{"compound": "Fe2Ga", "space_group": "No. 140", "method": "DFT (PBEsol)", "net spin moment [Bohr magnetons per atom]": 1.5}
{"compound": "WRu", "space_group": "No. 221", "system": "on the lattice of TiRu", "method": "DFT-LDA", "remark": "doubtful", "net spin moment [Bohr magnetons per atom]": 0.0}
{"compound": "HfCrSi2C4", "space_group": "No. 156", "method": "HSE06 hybrid DFT", "net spin moment [Bohr magnetons per atom]": 0.2}
{"compound": "Sc6Co3In2Ga", "space_group": "No. 65", "method": "DFT-LDA", "net spin moment [Bohr magnetons per atom]": 0.1}
{"compound": "Ba2CrNbO6", "space_group": "No. 225", "method": "LAK", "remark": "not the ground state", "net spin moment [Bohr magnetons per atom]": 0.3}
{"compound": "MoRuIrO6", "space_group": "No. 156", "system": "+1% biaxial strain in the (0001) plane", "method": "DFT (PBEsol)", "net spin moment [Bohr magnetons per atom]": 0.2}
{"compound": "B2 MnRh", "system": "+2.4% biaxial strain in the (110) plane, other dimensions held", "method": "HSE06 hybrid DFT", "net spin moment [Bohr magnetons per atom]": 2.5}
{"compound": "NbVRh2Pt2Zn2", "space_group": "No. 21", "method": "OFR2", "net spin moment [Bohr magnetons per atom]": 0.1}
{"compound": "MnCo2Pd", "space_group": "No. 99", "system": "at 6 GPa", "method": "PBEsol+SOC", "net spin moment [Bohr magnetons per atom]": 1.8}
{"compound": "Ba2OsBiO6", "space_group": "No. 148", "system": "+1.5% uniaxial strain along [1-100], other dimensions held", "method": "B3LYP", "remark": "not the ground state", "net spin moment [Bohr magnetons per atom]": 0.3}
{"compound": "CuV2O6", "space_group": "No. 2", "system": "+1% uniaxial strain along [001]", "method": "SCAN+rVV10", "net spin moment [Bohr magnetons per atom]": 0.1}
{"compound": "TiIrCoAl", "space_group": "No. 216", "method": "HSE06 hybrid DFT", "net spin moment [Bohr magnetons per atom]": 0.2}
{"compound": "BaEu3Zn2", "space_group": "No. 99", "method": "r2SCAN meta-GGA", "net spin moment [Bohr magnetons per atom]": 3.7}
{"compound": "LaMn2Si2", "space_group": "I4/mmm", "measured": "net moment 0.688 μB/atom (give or take 0.08, the ferromagnetic component of a canted order, at 3 K, by neutron diffraction, on a powder)", "method": "r2SCAN meta-GGA", "net spin moment [Bohr magnetons per atom]": 0.9}
{"compound": "Hf4CoPd", "space_group": "No. 123", "method": "DFT (PBEsol)", "net spin moment [Bohr magnetons per atom]": 0.1}
{"compound": "Mn2CoZn", "space_group": "No. 99", "method": "HSE06 hybrid DFT", "net spin moment [Bohr magnetons per atom]": 2.7}